crystal	space group	system	expt.	functional	remark	volume [Å³ per atom]
TaW4Mo3	Cmmm, orthorhombic	-	-	DFT-PBE	-	16
Ga3P2As	Cm	Cm order	-	GFN1-xTB (tight binding)	-	23
hexagonal close-packed elemental ruthenium	-	-	volume 13.55 Å³/atom (diffraction)	DFT-r2SCAN	-	14
HfGeSi2O8	Imm2, orthorhombic	pressurized to 20 GPa	-	vdW-DF-cx	-	9
Mn2FeNi	P4/mmm, tetragonal	+1.5% equibiaxial strain in (100)	-	DFT-PBE	doubtful	11
Ba2STe	R-3m, rhombohedral	+1.5% equibiaxial strain in (0001)	-	PBEsol+D3	-	36
K2ZrMoO6	P4/mmm, tetragonal	-	-	DFT-PBEsol	-	13
barium ferroniobate	P4/mmm, tetragonal	-	-	DFT-PBEsol	not the ground state	13
LaBiFe2O6	R3, rhombohedral	-3% equibiaxial strain in (11-20)	-	PET-OMat-S+D3(BJ) (machine-learned potential)	-	12
zinc-blende aluminum monophosphide	-	-	-	PW91	-	21
β-gallium monosulfide	P63/mmc, hexagonal	-	volume 21.57 Å³/atom (diffraction)	PBE+D3(BJ)	-	21
Fe2CoNi5	Pmmm, orthorhombic	-2.4% equibiaxial strain in (100)	-	SevenNet-0 (machine-learned potential)	-	11